DFT results

At the PET-MAD-S 1.6 (machine-learned potential) level, tetragonal LaH2F (space group P4/mmm) (remark: without LO-TO splitting) shows a highest phonon wavenumber at q = 0 (without LO–TO splitting) of 1057 1/cm. According to GFN1-xTB (tight binding), 4H diamond (C) (remark: without LO-TO splitting) has a highest phonon wavenumber at q = 0 (without LO–TO splitting) of 1325 1/cm. In the lab, C (diamond, Fd-3m) shows a highest zone-centre phonon of 1332 cm⁻¹ (single crystal, T2g, Raman). According to PET-OMat-S+D3(BJ) (machine-learned potential), cubic CaTiO3 (space group Pm-3m) (remark: without LO-TO splitting) has a highest phonon wavenumber at q = 0 (without LO–TO splitting) of 584 1/cm. According to LDA, trigonal La2O3 (space group P-3m1) (+1.2% (10-10) biaxial strain) (remark: without LO-TO splitting) has a highest phonon wavenumber at q = 0 (without LO–TO splitting) of 445 1/cm. In experiments on unstrained La2O3 (P-3m1), the highest zone-centre phonon is 408 cm⁻¹ (single crystal, Raman spectroscopy). According to PET-OMAD-S (machine-learned potential), tetragonal TaTe4 (space group P4/mcc) (remark: without LO-TO splitting) has a highest phonon wavenumber at q = 0 (without LO–TO splitting) of 182 1/cm. At the PET-MAD-S 1.6+D3(BJ) (machine-learned potential) level, tetragonal CaSe2 (space group I4/mmm) (remark: without LO-TO splitting) shows a highest phonon wavenumber at q = 0 (without LO–TO splitting) of 247 1/cm. According to PET-OMat-S (machine-learned potential), orthorhombic ordered Zr0.5Hf0.5N (space group Pmmn) (remark: without LO-TO splitting) has a highest phonon wavenumber at q = 0 (without LO–TO splitting) of 627 1/cm. At the GFN1-xTB (tight binding) level, trigonal Sn2Ge5C (space group P3m1) (remark: without LO-TO splitting) shows a highest phonon wavenumber at q = 0 (without LO–TO splitting) of 484 1/cm. According to PBEsol, tetragonal CrNbC2 (space group P4/mmm) (remark: without LO-TO splitting) has a highest phonon wavenumber at q = 0 (without LO–TO splitting) of 666 1/cm. At the PBEsol level, a sheet of HfSeO (biaxially strained in plane by +2%) (remark: without LO-TO splitting) shows a highest phonon wavenumber at q = 0 (without LO–TO splitting) of 436 1/cm. According to CHGNet 0.3.0 (machine-learned potential), tetragonal Bi2O2Se (space group I4/mmm) (remark: without LO-TO splitting) has a highest phonon wavenumber at q = 0 (without LO–TO splitting) of 378 1/cm. According to MACE-MPA-0 (machine-learned potential), tetragonal Lu2Ga2AlN5 (space group I4mm) (remark: without LO-TO splitting) has a highest phonon wavenumber at q = 0 (without LO–TO splitting) of 802 1/cm. At the PBEsol level, rhombohedral InGaNAs (space group R3m) (remark: without LO-TO splitting) shows a highest phonon wavenumber at q = 0 (without LO–TO splitting) of 542 1/cm. At the r²SCAN level, alpha-Zr (+3% (10-10) biaxial strain) (remark: without LO-TO splitting) shows a highest phonon wavenumber at q = 0 (without LO–TO splitting) of 115 1/cm. According to PET-OMat-S+D3(BJ) (machine-learned potential), Ga2SeS (space group P63mc) (remark: without LO-TO splitting) has a highest phonon wavenumber at q = 0 (without LO–TO splitting) of 331 1/cm. In the lab, GaSe0.5S0.5 (alloy, layered hexagonal, P63/mmc) shows a highest zone-centre phonon of 340 cm⁻¹ (Raman spectroscopy). At the PBEsol level, hexagonal ZrSiC2 (space group P63mc) ((0001) in-plane biaxial strain of +3%, no out-of-plane cell relaxation) (remark: without LO-TO splitting) shows a highest phonon wavenumber at q = 0 (without LO–TO splitting) of 760 1/cm. According to PBE, wurtzite InSb (+1% (11-20) biaxial strain) (remark: without LO-TO splitting) has a highest phonon wavenumber at q = 0 (without LO–TO splitting) of 164 1/cm. In the lab, unstrained InSb (zinc blende, F-43m) shows a highest zone-centre phonon of 180 cm⁻¹ (Raman spectroscopy). According to r²SCAN, LaYSc2O6 (space group P4/mmm) (remark: without LO-TO splitting) has a highest phonon wavenumber at q = 0 (without LO–TO splitting) of 804 1/cm. According to r²SCAN, half-Heusler MgCuSn (remark: without LO-TO splitting) has a highest phonon wavenumber at q = 0 (without LO–TO splitting) of 229 1/cm. According to PBEsol, rock salt LiCl (space group Fm-3m) (-2% (001) biaxial strain) (remark: without LO-TO splitting) has a highest phonon wavenumber at q = 0 (without LO–TO splitting) of 251 1/cm. When LiCl (Fm-3m) is measured, the highest zone-centre phonon is 201 cm⁻¹ (film, far-infrared transmission). At the PBEsol level, tetragonal Zn5S2Se2Te (space group I-4m2) (uniaxial strain ε = +2% along [001]) (remark: without LO-TO splitting) shows a highest phonon wavenumber at q = 0 (without LO–TO splitting) of 303 1/cm. According to PBE+D3(BJ)+SOC, S (space group P3121) (remark: without LO-TO splitting) has a highest phonon wavenumber at q = 0 (without LO–TO splitting) of 440 1/cm. In the lab, S (Fddd) shows a highest zone-centre phonon of 476.8 cm⁻¹ (vibrational spectroscopy below 20 K). According to MACE-MPA-0 (machine-learned potential), rhombohedral In3Al2P2As3 (space group R3m) (remark: without LO-TO splitting) has a highest phonon wavenumber at q = 0 (without LO–TO splitting) of 404 1/cm. At the PET-OMAD-S+D3(BJ) (machine-learned potential) level, epsilon-InSe (-1.5% (0001) biaxial strain) (remark: without LO-TO splitting) shows a highest phonon wavenumber at q = 0 (without LO–TO splitting) of 236 1/cm. Measurements on unstrained InSe (P-6m2) find a highest zone-centre phonon of 226 cm⁻¹ (Raman scattering). According to PBE, orthorhombic ordered Sn0.5Ge0.5O2 (space group Cmmm) (+1.5% [100] uniaxial strain, lateral dimensions fixed) (remark: without LO-TO splitting) has a highest phonon wavenumber at q = 0 (without LO–TO splitting) of 730 1/cm. At the PBEsol level, orthorhombic ordered Ta0.25Nb0.75O2 (space group Cmmm) (remark: without LO-TO splitting) shows a highest phonon wavenumber at q = 0 (without LO–TO splitting) of 676 1/cm. At the PET-OMAD-S (machine-learned potential) level, a sheet of W2Se3S (+2% biaxial strain in its plane) (remark: without LO-TO splitting) shows a highest phonon wavenumber at q = 0 (without LO–TO splitting) of 380 1/cm. According to PBEsol, Y2Al5GaN8 (space group P4/mmm) (remark: without LO-TO splitting) has a highest phonon wavenumber at q = 0 (without LO–TO splitting) of 816 1/cm. At the MACE-MPA-0 (machine-learned potential) level, cubic MnFePtAl (space group F-43m) (remark: without LO-TO splitting) shows a highest phonon wavenumber at q = 0 (without LO–TO splitting) of 303 1/cm. At the PBEsol level, Cd3Sb2 (space group Pn-3m) (remark: without LO-TO splitting) shows a highest phonon wavenumber at q = 0 (without LO–TO splitting) of 136 1/cm. According to PET-OMat-S (machine-learned potential), orthorhombic CrReCo2P2 (space group Pmn21) (remark: without LO-TO splitting) has a highest phonon wavenumber at q = 0 (without LO–TO splitting) of 442 1/cm. At the GFN1-xTB (tight binding) level, rhombohedral ordered InP0.5As0.5 (space group R3m) (remark: without LO-TO splitting) shows a highest phonon wavenumber at q = 0 (without LO–TO splitting) of 340 1/cm.